[LDA] orthorhombic GeS (space group #62), free-standing 2D crystal, 3 ML: EA = 3.97 eV; vs experimental value: GeS (Pnma): electron affinity 4.11 eV (photoemission ionisation energy minus band gap)
[PBEsol+D3(BJ)] CdHgBr4, free-standing 2D crystal: EA = 4.35 eV
[rev-vdW-DF2] gamma-TaNO, (0 0 1) surface, 12.8 Å slab: EA = 4.58 eV
[GGA-PBE] WZ GaAs, (11-20) surface, 10.1 Å slab: EA = 3.99 eV; vs experimental value: GaAs (F-43m): electron affinity 4.07 eV (300 K)
[PBE+D3(BJ)] γ-InSe (space group #160), free-standing 2D crystal, 3 ML: EA = 4.70 eV; vs experimental value: InSe (layered, R3m): electron affinity 4.45 eV (few layers)
[GGA-PBEsol] MgBrI, free-standing 2D crystal: EA = 2.66 eV
[GGA-PBE] Sn2PtS3Se3, V_S^0 (site 1 of 3) in a sheet, cell size N_atoms = 27 (remark: doubtful): EA = 5.13 eV
[HSEsol] rhombohedral Al5P3As2 (space group #160), (11-20) surface, 7.9 Å slab: EA = 4.20 eV
[HSE] trigonal GaAlPSb (space group #156), (11-20) surface, 6.2 Å slab: EA = 4.36 eV
[HSE03] hexagonal Mg2Cl3Br (space group #187), (11-20) surface, 10.8 Å slab: EA = 3.33 eV
[PBE+D3(BJ)] cubic NaPF6 (space group #225), (0 0 1) surface, 7.8 Å slab: EA = 2.34 eV
[rSCAN] Al2NP (space group R3m), (11-20) surface, 10.3 Å film: EA = 4.00 eV
[PBE0@PBE] orthorhombic Zn2SSe (space group #26), (0 1 0) surface, 20.5 Å slab: EA = 3.50 eV
[GGA-PBE] monoclinic TaNbO5 (space group #11), (0 1 0) surface, 9.6 Å slab: EA = 4.00 eV
[GGA-PBEsol] AlSb (space group F-43m), (110) surface, 4.4 Å film: EA = 3.81 eV; vs experimental value: electron affinity 3.65 eV (single crystal, (110) face, photoelectric threshold minus gap)
[WC] WSe2, free-standing 2D crystal: EA = 3.54 eV